Computed values

When a (11-20)-oriented rhombohedral Ga3Al2P2Sb3 surface in R3m (8.3 Å thin film) is calculated with HSE, the calculated direct band gap is 1.789 eV. We ran vdW-DF-cx on a 2D sheet of monoclinic SiTe in C2 (2-layer stack) and found that its calculated direct band gap is 0.624 eV. We ran HISS+SOC on the (0001) surface of Na2Li2PbSb2 in R-3m (8.4 Å film) and found that its calculated direct band gap is 1.000 eV. When monoclinic ZrBrCl in P21/m is calculated with mBEEF, the calculated direct band gap is 0.531 eV. We ran HISS+SOC on monoclinic Ga5PAs3Sb in Cm and found that its calculated direct band gap is 1.395 eV and its m_h* (harmonic average over directions) is 0.154 m0. We ran HSE on the (010) surface of Zn2HfO4 in Pbam (14.4 Å film) and found that its calculated direct band gap is 4.517 eV. When the (11-20) surface of SrZnOTe in P63mc (6.2 Å film) is calculated with HISS, the calculated direct band gap is 3.569 eV. When Bi2SSeI2 in Pm is calculated with TASK, the calculated direct band gap is 2.691 eV. When the (100) surface plane of orthorhombic BeHgZnS3 (beryllium mercury zinc sulfide) in Imm2 (5.6 Å thin film) is calculated with HSE, the calculated direct band gap is 2.394 eV. We ran DFT-LDA on a (10-10)-oriented trigonal Pb2SnS2Se surface in P-3m1 (10.9 Å thin film) and found that its calculated direct band gap is 0.644 eV. When the (001) surface of LiO2 in Pbca (11.0 Å film) is calculated with HSE, the calculated direct band gap is 2.027 eV. When the (001) surface plane of orthorhombic Ag2S (silver sulfide) in P212121 (10.6 Å thin film) is calculated with HISS, the calculated direct band gap is 1.238 eV. In the lab, bulk Ag2S (α, acanthite, P21/c) shows a band gap of 0.9 eV (300 K, direct). When a (100) slab of TlHF2 (slab thickness of about 9 Å, indexed in the ordered cell, F atoms nearest the surface replaced with Br) is calculated with HSE, the calculated direct band gap is 3.455 eV. When a (10-10)-oriented trigonal Pb4Cd2Se5Te surface in P-3m1 (3.7 Å thin film) is calculated with LAK, the calculated direct band gap is 1.409 eV. When the (010) surface of RuSbAs in P21/c (6.4 Å film) is calculated with HSE, the calculated direct band gap is 0.619 eV. When a 2D sheet of trigonal HfP2O6F2 in P-3m1 (2-layer stack) is calculated with HISS+SOC, the calculated direct band gap is 7.867 eV. We ran GGA-PBEsol on cubic TlCl (thallium chloride) in Fm-3m and found that its calculated direct band gap is 2.091 eV. When TlCl (Pm-3m) is measured, the smallest direct gap is 3.42 eV. When the (100) surface plane of tetragonal Cs2AuBr7 (cesium gold bromide) in I4/mmm (11.9 Å thin film) is calculated with GGA-PBEsol, the calculated direct band gap is 0.946 eV. We ran DFT-LDA on the (100) surface plane of tetragonal MgZnO2 (magnesium zinc oxide) in P4/nmm (6.0 Å thin film) and found that its calculated direct band gap is 0.744 eV. Measurements on MgZnO2 (alloy, P63mc) find a band gap of 4.5 eV (film). When the (11-20) surface plane of hexagonal LiBaP (lithium barium phosphide) in P63/mmc (6.7 Å thin film) is calculated with HSE, the calculated direct band gap is 0.885 eV. When monoclinic BeZnS2 (beryllium zinc sulfide) in Cm is calculated with HISS, the calculated direct band gap is 4.916 eV and the m_h* (harmonic average over directions) is 0.484 m0. We ran HSE on orthorhombic In4GaP4Sb in Imm2 and found that its calculated direct band gap is 0.836 eV. When a 2D sheet of monoclinic BiSb2GaSe6 in Cm (1 layer thick) is calculated with HSE, the calculated direct band gap is 1.296 eV. When a (010)-oriented monoclinic CdZn3S3Te surface in Cm (5.9 Å thin film) is calculated with HSE12s, the calculated direct band gap is 3.095 eV. When a 2D sheet of triclinic YAsS4 in P-1 (1 layer thick) is calculated with HSE12, the calculated direct band gap is 3.215 eV. We ran DFT-LDA on the (010) surface plane of monoclinic AgGaTe2 (silver gallium telluride) in P21/c (12.2 Å thin film) and found that its calculated direct band gap is 0.967 eV. Experiment gives bulk AgGaTe2 (chalcopyrite, I-42d) a band gap of 1.32 eV (298 K, direct). We ran HISS on the (11-20) surface plane of trigonal Mg2CdHgTe4 (magnesium cadmium mercury telluride) in P3m1 (6.9 Å thin film) and found that its calculated direct band gap is 2.826 eV. We ran HSE12 on monoclinic CdHgTe2 (cadmium mercury telluride) in P21/c and found that its calculated direct band gap is 1.450 eV. When cubic Rb3Bi is calculated with HSE, the calculated direct band gap is 0.604 eV. When monoclinic Ba2Nb2O7 (barium niobium oxide) in C2/m is calculated with GGA-PBEsol, the calculated direct band gap is 4.379 eV. We ran HSE06+D3 on a 2D sheet of monoclinic WMoS2Se2 in P2/m (1 layer thick) and found that its calculated direct band gap is 2.193 eV. Measurements on WMoS2Se2 (alloy, P63/mmc) find an optical gap of 1.74 eV (nanostructure, UV-Vis absorbance). When the (100) surface plane of tetragonal LiAg3Cl4 (lithium silver chloride) in I-42m (14.5 Å thin film) is calculated with HISS+SOC, the calculated direct band gap is 3.932 eV.